First-principles data

compound, space group, system, functional, remark, result, measured
GaPdIrFe, "F-43m, #216", -, HSE12s, doubtful, net spin moment 1.10 Bohr magnetons per atom, -
As2S2Se, "R3m, #160", biaxially strained by +1% in the (0001) plane, HSE06+D3, -, calculated band gap Eg 1.09 eV, unstrained As2S2Se (amorphous): optical gap = 2.1 eV
MgCdHg2Se4, P-1, +1.2% biaxial strain in the (010) plane, HSE, -, calculated band gap Eg 2.09 eV, -
anti-CdCl2-type Cs2O, -, -, GGA-PBEsol, -, atomic volume 33.8 A^3/atom, volume = 33.10 Å³/atom (diffraction)